DFT results

Be2Zn3S4Se (R3m); PBEsol; E_f -0.84 eV per atom
Al4PAs3 (Amm2); r2SCAN+rVV10; E_f -0.63 eV per atom
HfZrTa₂S₈ (P2/m, #10); PBE+D3(BJ); E_f -1.38 eV per atom
In2PAs (R3m); PBE; E_f -0.23 eV per atom
rutile germanium oxide; MACE-MPA-0+D3(BJ) (machine-learned potential); E_f -1.89 eV per atom [experiment: formation enthalpy -580.2 kJ/mol (crII, 298.15 K)]
ordered Ta₀.₂Nb₀.₈N (Amm2, #38); r2SCAN; E_f -1.38 eV per atom
AgCuNiSn (Pmm2); PBE; E_f 0.03 eV per atom
Li₂PdAl (F4̄3m, #216); vdW-DF; E_f -0.56 eV per atom
CoCu (P6̄m2, #187); PBE (remark: doubtful: it includes the strain energy of another functional's geometry); E_f 0.16 eV per atom
GaNbO4 (P-4m2); PBEsol; E_f -2.31 eV per atom
nickel metaphosphate (P3̄1m, #162); LDA (remark: not the ground state); E_f -1.99 eV per atom
CsCl-type PtMn; PBEsol (remark: not the ground state); E_f -0.21 eV per atom
Pt₄S₃Se₄Te (Cm, #8); PBE+D3(BJ); E_f -0.27 eV per atom
PbZnSSe (P3m1, #156); LDA; E_f -0.50 eV per atom
EuGe2-type calcium disilicide (P3̄m1, #164); PBEsol; E_f -0.41 eV per atom [experiment: CaSi2 (6-layer polytype, R-3m): formation enthalpy -113.4 kJ/mol (powder, 298 K, Knudsen effusion mass spectrometry and microbalance)]
Mn3CoNi2P3 (Amm2); PBE; E_f -0.57 eV per atom